Computed values

Within PBEsol, Ge5SiN8 (F-43m) is found to have a static dielectric constant of 15.8.
Within PBEsol, Hf3Si3N8 (R-3m) is found to have a static dielectric constant of 24.2.
Within PBEsol, CsRbK2Au2Sb2 (Pm) (-1% biaxial strain in the (001) plane) (remark: doubtful) is found to have a static dielectric constant of 13.6.
Cs2MgI2Cl2 (I4/mmm) (-0.75% uniaxial strain along [100]) was studied in r²SCAN, where its static dielectric constant equals 15.6.
Ba4SiGeS4Se4 (Pm) (-1.5% uniaxial strain along [010]) was studied in r²SCAN, where its static dielectric constant equals 11.0.
potassium orthovanadate (I-42m) was studied in PBEsol, where its static dielectric constant equals 6.1.
Within PBEsol, CsLiSO4 (F-43m) is found to have a static dielectric constant of 6.0.
Within PBEsol, CaGe4O9 (C2) (+1% biaxial strain in the (010) plane) is found to have a static dielectric constant of 14.7.
Within PBEsol, NaMg2Cd2P3 (R-3m) (remark: doubtful) is found to have a static dielectric constant of 21.0.
MgCdZnTe2Se (C2) was studied in PBEsol (remark: doubtful), where its static dielectric constant equals 10.3.
Measurements on unstrained AlP (F-43m) find a static permittivity of 9.8 (compilation). Within LDA, aluminum phosphide (P4_2/mnm) (-1.5% biaxial strain in the (100) plane) is found to have a static dielectric constant of 10.4.
When CaAl2Si2O8 (anorthite, P-1) is measured, the static permittivity is 6.88. Within PBEsol, CaAl2Si2O8 (P-3) is found to have a static dielectric constant of 6.6.